DFT results

compound & space group & case & measured & theory & remark & result \\
\hline
Al4PAs3 & Pmm2 & -2.4% biaxial strain in the (001) plane & - & PBEsol & - & a 3.889 angstrom; b 7.780 angstrom; lattice parameter c 5.756 angstrom; ρ 3.467 g/cc; mean distance to the closest neighbouring atom 2.400 angstrom; shortest P–neighbor distance in the first coordination shell 2.365 angstrom \\
1T-NbSe₂ & P3̄m1 & - & - & GFN1-xTB (tight binding) & without LO-TO splitting & top zone-centre optical mode 274 cm-1 \\
Li₂SbNbO₆ & R3̄ & uniaxially strained by -1% along [112̄0] & - & r2SCAN & doubtful: it includes the strain energy of another functional's geometry & strain energy per atom 0.680 meV per atom \\
Nb₄S₅Se₃ & P3m1 & +3% biaxial strain in (0001), no Poisson relaxation & - & r2SCAN+D3(BJ) & doubtful & N(E) within ~0.4 eV of E_F 0.698 states/eV per atom \\
Ge₅HfN₈ & Pm & - & - & PBEsol & - & effective mass of electrons 0.25 m_0 \\
A-type Y₂O₃ & - & under biaxial strain of +3% in the (112̄0) plane & unstrained Y2O3 (Ia-3): electronic permittivity = 3.64 & PBEsol & - & lowest ω_opt(Γ) (< 0 if imaginary) 131.2 cm-1; average high-frequency dielectric constant 4.482 \\
LaScB₂O₆ & R3̄ & uniaxially strained by -1.5% along [112̄0] & - & r2SCAN & - & strain energy per atom 1.376 meV per atom; σ_uniaxial (tensile > 0) -2.302 GPa \\
CoPt₂Ni & Cm & - & - & PBE & - & N(E) within ~0.2 eV of E_F 1.167 states/eV per atom; average electron speed at the Fermi level 2.856 10⁵ m/s; spin polarization near E_F -55.81 %; largest atomic spin magnetic moment 1.870 Bohr magnetons \\
Ge₂SiN₄ & P2₁/m & uniaxially strained by +3% along [001] & - & PBE0@PBE & - & calculated direct band gap 4.693 eV \\
PtZrTiS₆ & - & free-standing 2D crystal, strained +1.5% along both in-plane axes & - & HSE06 & - & calculated direct band gap 2.085 eV \\
Zr₂AgC & P6₃/mmc & under biaxial strain of -0.5% in the (0001) plane & - & PBEsol & - & a 3.242 angstrom; lattice parameter c 14.69 angstrom; ρ 7.510 g/cc; mean distance to the closest neighbouring atom 2.460 angstrom; shortest C–neighbor distance in the first coordination shell 2.267 angstrom; largest C–ligand distance in the first coordination shell 2.267 angstrom \\
Hf₂CoNi₃Si₄ & C222 & +1.5% biaxial strain in (001), no Poisson relaxation & - & SevenNet-0 (machine-learned potential) & - & strain energy per atom 7.224 meV per atom; mean in-plane normal stress in the tension-positive convention 5.503 GPa \\
Sn₂Si₃C₄Ge & R3m & at 3 gigapascals & - & rev-vdW-DF2 & - & ΔV/V_0 -3.118 % \\
beta-Y₂Si₂O₇ & - & under biaxial strain of +1.5% in the (100) plane & - & PET-OMat-S (machine-learned potential) & - & strain energy per atom 3.620 meV per atom; mean in-plane normal stress in the tension-positive convention 2.892 GPa \\
Zr₆HfGeO₁₆ & C2 & - & - & revTPSS & doubtful & hole conductivity effective mass (directional harmonic mean) 2.193 m_0 \\
LaNi2Si & R-3m & - & a = 4.026, c = 15.066 Å (293 K, diffraction) & r2SCAN & - & a 3.987 angstrom; lattice parameter c 15.10 angstrom; ρ 6.815 g/cc; mean distance to the closest neighbouring atom 2.509 angstrom; shortest Si–neighbor distance in the first coordination shell 2.349 angstrom; largest Si–ligand distance in the first coordination shell 2.349 angstrom \\